DFT results

DFT (PBE) predicts that ordered Zr0.5Hf0.5TaN2 (space group Cmmm, no. 65) (at 3 GPa) has an a of 6.321 angstrom, a lattice parameter b of 8.949 angstrom, a c-axis lattice parameter of 3.166 angstrom, a ρ of 12.76 g cm⁻³, an average nearest-neighbour interatomic distance of 2.222 angstrom and an avg. NN distance at the Hf site (6 neighbors) of 2.208 angstrom.

DFT (PBEsol) gives PtPd2Ni5Si8 (space group Pm) (-4.5% biaxial strain in the (100) plane) an a of 5.593 angstrom, a lattice parameter b of 3.237 angstrom, a c-axis lattice parameter of 10.98 angstrom, a ρ of 7.736 g cm⁻³, an average nearest-neighbour interatomic distance of 2.287 angstrom and a minimum first-shell distance around Pt of 2.367 angstrom.

DFT (PBEsol) predicts that B20 RuGe (space group P213) has an a of 4.830 angstrom, a ρ of 10.24 g cm⁻³ and an average nearest-neighbour interatomic distance of 2.448 angstrom. Measurements on it find a = 4.846 Å (FeSi type, x-ray diffraction).

DFT (PBE) predicts that Ta2NbC3 (space group P-3m1, no. 164) (at 1.5 GPa) has an a of 3.164 angstrom, a c-axis lattice parameter of 7.745 angstrom, a ρ of 12.14 g cm⁻³, an average nearest-neighbour interatomic distance of 2.229 angstrom, a minimum first-shell distance around Nb of 2.246 angstrom and a longest center-to-vertex distance in the Nb coordination polyhedron of 2.246 angstrom.

DFT (PBE) predicts that YScAl2O6 (space group I-42m, no. 121) has an a of 5.212 angstrom, a c-axis lattice parameter of 7.353 angstrom, a ρ of 4.720 g cm⁻³ and an average nearest-neighbour interatomic distance of 1.955 angstrom.

DFT (PBEsol) predicts that Ge3Si3N8 (space group Pm) (-2% uniaxial strain along [001]) has an a of 7.832 angstrom, a lattice parameter b of 3.003 angstrom, a c-axis lattice parameter of 7.690 angstrom, a ρ of 4.350 g cm⁻³, an average nearest-neighbour interatomic distance of 1.765 angstrom and a minimum first-shell distance around N of 1.729 angstrom.

DFT (PBE) predicts that LiCoF4 (space group P2_1/c, no. 14) (remark: not the ground state) has an a of 5.529 angstrom, a lattice parameter b of 4.785 angstrom, a c-axis lattice parameter of 5.636 angstrom, a ρ of 3.472 g cm⁻³, an average nearest-neighbour interatomic distance of 1.927 angstrom and an angle between the a and c axes of the conventional cell of 114.5 deg. Experiment gives it a = 5.447, c = 5.54 Å (Guinier X-ray powder diffraction, on the paper's own axes).

DFT (LDA) predicts that HfTi5N6 (space group C2/m, no. 12) ((010) biaxial strain, ε = +0.8%) has an a of 9.997 angstrom, a lattice parameter b of 2.984 angstrom, a c-axis lattice parameter of 8.535 angstrom, a ρ of 7.238 g cm⁻³, an average nearest-neighbour interatomic distance of 2.088 angstrom and a minimum first-shell distance around Hf of 2.163 angstrom.

DFT (PBE) gives rutile-type SiO2 an a of 4.234 angstrom, a c-axis lattice parameter of 2.693 angstrom, a ρ of 4.133 g cm⁻³ and an average nearest-neighbour interatomic distance of 1.775 angstrom. Measurements on it find a = 4.179, c = 2.665 Å (powder) and a density of 4.29 g/cm³ (stishovite (rutile structure), 298 K).

DFT (PBE) gives Pb2TiSnO6 (space group Pmm2, no. 25) an a of 4.023 angstrom, a lattice parameter b of 7.982 angstrom, a c-axis lattice parameter of 4.311 angstrom, a ρ of 8.120 g cm⁻³ and an average nearest-neighbour interatomic distance of 2.061 angstrom.

DFT (PBEsol) predicts that MoPb2 (space group P6_422, no. 181) has an a of 5.434 angstrom, a c-axis lattice parameter of 7.548 angstrom, a ρ of 13.17 g cm⁻³, an average nearest-neighbour interatomic distance of 2.952 angstrom, a minimum first-shell distance around Pb of 2.952 angstrom and a longest center-to-vertex distance in the Pb coordination polyhedron of 3.765 angstrom.

DFT (PBE) predicts that Te (space group C2/m, no. 12) has an a of 7.698 angstrom, a ρ of 6.467 g cm⁻³ and an angle between the a and c axes of the conventional cell of 90.04 deg. Measurements on Te (metallic, P3121) find a density of 6.25 g/cm³ (293 K).